Calculated properties

According to r2SCAN meta-GGA, tetragonal In2GaPSb2 (space group I-4m2) has a lattice constant a of 4.381 Å, a lattice constant c of 18.62 Å, a density of 5.334 g/cm³, a mean distance to the nearest neighbour of 2.632 Å, a shortest distance from Sb to its first shell of neighbours of 2.658 Å and a longest distance from Sb to its first shell of neighbours of 2.796 Å. At the DFT (PBEsol) level, Hf5CuSn3 (space group P63/mcm) shows a volume of 19.9 Å³ per atom. According to SevenNet-l3i5 (machine-learned potential), rhombohedral ordered In0.5Al0.5P0.5As0.5 (space group R3m) (under biaxial strain of -1% in the (0001) plane) has a lowest optical phonon at the zone centre (negative if imaginary) of 75.85 cm⁻¹. At the PET-OMat-S (machine-learned potential) level, La2MoO6 (space group P-31m) shows a lowest optical phonon at the zone centre (negative if imaginary) of -121.1 cm⁻¹. According to DFT-LDA, V2W3C2N3 (space group Pm) has a mean distance from the V site to its 6 nearest neighbours of 2.096 Å. At the DFT (PBE) level, cubic cesium hexafluoroaluminate (space group Fm-3m) shows a volume of 20.9 Å³ per atom. In experiments on it, the volume is 20.26 Å³/atom (diffraction). According to DFT (PBEsol), GeSi3 (space group Pmn21) (-0.75% biaxial strain in the (001) plane) (remark: doubtful: the k-points may have missed a band edge, or a crossing of bands) has a mean electron mass of 0.42 electron masses. According to DFT (PBE), orthorhombic Al3P2As (space group Imm2) has a longitudinal speed of sound in a polycrystal of 7.048 km/s, a transverse speed of sound in a polycrystal of 4.072 km/s and an elastic Debye temperature of 482.0 K. At the DFT (PBE) level, hexagonal GeZrN2 (space group P-6m2) (remark: doubtful) shows a density of states within about 0.2 eV of the Fermi level of 0.235 states/eV per atom. According to DFT-LDA, rhombohedral BiAlO3 (space group R3m) (under biaxial strain of -2.4% in the (0001) plane) has a computed band gap of 2.56 eV. According to DFT (PBE), rhombohedral Cd2HfSnO6 (space group R3) has a hole mass (harmonic mean over directions) of 1.520 m_e. According to MACE-MPA-0 (machine-learned potential), orthorhombic MnRuPtPd (space group Pmmm) (remark: not the ground state) has a volume of 14.7 Å³ per atom. According to DFT (PBEsol), trigonal Sc2InN3 (space group P-3m1) (+1% axial strain in the [0001] direction) has a volume of 11.8 Å³ per atom. According to PET-OMat-S (machine-learned potential), RuIr2VO8 (space group Cmm2) (remark: without LO-TO splitting) has a top optical phonon of 701 cm⁻¹. According to r2SCAN meta-GGA, trigonal In2AlAs3 (space group P3m1) (cell parameters taken from In2AlSb3) has a lowest optical phonon at the zone centre (negative if imaginary) of 30.75 cm⁻¹. According to GW (G₀W₀@PBE), cubic lead titanate (starting from the Pm-3m structure) has a computed band gap of 2.83 eV. According to r2SCAN+rVV10, tetragonal ZrTiNbN3 (space group I4mm) (under biaxial strain of +1% in the (001) plane) has a density of states within about 0.2 eV of the Fermi level of 0.431 states/eV per atom. According to DFT-LDA, monoclinic TiTaAl2 (space group P2/m) has a volume of 16.1 Å³ per atom. According to PBE+D3(BJ), rhombohedral ordered Cd3P1.5As0.5 (space group R-3m) (remark: doubtful) has a density of states within about 0.2 eV of the Fermi level of 0.127 states/eV per atom. At the DFT (PBEsol) level, a sheet of HfS2 (+0.75% biaxial strain in its plane) shows an ionization potential of 6.37 eV. At the WC level, monoclinic CaGa2C2 (space group P2/m) shows an energy of formation of 0.48 eV per atom. At the DFT (PBE) level, tetragonal germanium dioxide (under biaxial strain of +2% in the (100) plane) (remark: without LO-TO splitting) shows a top optical phonon of 763 cm⁻¹. When unstrained GeO2 (rutile-type, P42/mnm) is measured, the highest zone-centre phonon is 873 cm⁻¹ (300 K, micro-Raman spectroscopy). At the r2SCAN meta-GGA level, trigonal InAl2Sb3 (space group P3m1) shows a computed smallest direct gap of 0.859 eV. According to MACE-MPA-0 (machine-learned potential), rhombohedral YSc2Ga2N5 (space group R3m) has an elastic constant C44 of 77.64 GPa, a Poisson's ratio (Hill average) of 0.303, a longitudinal speed of sound in a polycrystal of 7.111 km/s, a transverse speed of sound in a polycrystal of 3.778 km/s and an elastic Debye temperature of 559.6 K. At the DFT (PBEsol) level, monoclinic CuIn4 (space group C2/m) (under 3 GPa pressure) shows a volume of 21.2 Å³ per atom. According to GW (G₀W₀@PBE), fluorite cadmium fluoride (space group Fm-3m) (-1.5% axial strain in the [110] direction) has a computed smallest direct gap of 6.131 eV. As measured, unstrained CdF2 (Fm-3m) has a smallest direct gap of 8.7 eV. At the DFT (PBE) level, NiAs-type manganese selenide (space group P63/mmc) (under biaxial strain of +2% in the (0001) plane) shows a lattice constant a of 3.860 Å, a lattice constant c of 6.069 Å, a density of 5.678 g/cm³, a mean distance to the nearest neighbour of 2.696 Å, a shortest distance from Mn to its first shell of neighbours of 2.696 Å and a longest distance from Mn to its first shell of neighbours of 2.696 Å. Experimentally, unstrained MnSe (NiAs type, P63/mmc) has a = 3.87, c = 6.3 Å (powder, 4.2 K, neutron diffraction). Experimentally, unstrained MnSe (cubic, Fm-3m) has a density of 5.59 g/cm³ (288 K). At the SevenNet-l3i5 (machine-learned potential) level, tetragonal TeMoO6 (space group P4mm) shows a shear modulus (Hill average) of 100.0 GPa, a Young's modulus (Hill average) of 243.8 GPa, an elastic constant C11 of 293.0 GPa, an elastic constant C12 of 166.4 GPa, an elastic constant C13 of 20.02 GPa and an elastic constant C33 of 315.5 GPa. According to MS2, a two-dimensional (2D) nanosheet of CdPbO2 (biaxial strain ε_∥ = +2%) has a mean electron mass of 0.63 electron masses. According to DFT (PBEsol), In2Ga2P3As (space group Cm) (on the lattice of In2Ga2P3Sb) has a mean distance to the nearest neighbour of 2.465 Å and a mean distance from the As site to its 4 nearest neighbours of 2.562 Å. At the PET-OMat-S (machine-learned potential) level, a sheet of AlIn4GaTe3Se3 (-1.5% biaxial strain in its plane) shows an energy relative to the unstrained cell of 3.450 meV/atom and a mean in-plane stress, positive in tension of -1.014 N/m. According to DFT (PBEsol), orthorhombic CoAuIn2 (space group Cmmm) (under biaxial strain of +3% in the (100) plane) has a net moment of 0.29 μB per atom.